Calculated properties

| formula | symmetry | case | lab value | method | remark | result |
|---|---|---|---|---|---|---|
| intermetallic Mg2Pt9Ni | P4/mmm, #123 | - | - | r²SCAN | - | lattice constant a 3.894 Å; lattice constant c 11.72 Å |
| intermetallic Zr3RuFe2 | P4/mmm, #123 | - | - | PBEsol | - | lattice constant a 3.168 Å; lattice constant c 9.466 Å; density 8.500 g/cm³; mean distance to the nearest neighbour 2.730 Å; shortest distance between two atoms 2.720 Å |
| intermetallic Ca2Zn7In | P-4m2, #115 | - | - | r²SCAN | doubtful: the k-mesh, or the interpolation on it, may be too coarse | lattice constant a 4.277 Å; lattice constant c 10.65 Å |
| tin germanide (Sn5Ge7) | P3, #143 | Bi_{Sn} (next to 1 Ge and 3 Sn), substituted fraction x = 1/15 | - | r²SCAN | - | lattice constant a 7.408 Å; lattice constant c 7.070 Å; mean distance from the doped site to its 4 nearest neighbours 2.862 Å; change in volume per atom 0.872 % |
| chromium phosphide (CrP4) | C2/c, #15 | - | a = 5.191, b = 10.76, c = 5.771 Å (on the paper's own axes) | PBEsol | - | lattice constant a 5.148 Å; lattice constant b 10.65 Å; lattice constant c 5.624 Å; density 4.038 g/cm³; mean distance to the nearest neighbour 2.215 Å; β of the conventional cell 110.2 ° |
| potassium gold telluride (KAuTe2) | P4/mbm, #127 | - | - | HSE06 | - | lattice constant a 8.319 Å; lattice constant c 3.991 Å |
| intermetallic Hf5Ru3 | P4/mmm, #123 | Ir_{Ru} (site 1 of 2), substituted fraction x = 1/12 | - | r²SCAN | - | lattice constant a 3.242 Å; lattice constant c 13.71 Å; mean distance from the doped site to its 8 nearest neighbours 2.814 Å; change in volume per atom 0.103 % |
| sodium scandium carbide (NaSc15C12) | R3, #146 | - | - | PBEsol | - | lattice constant a 10.09 Å; lattice constant c 12.36 Å |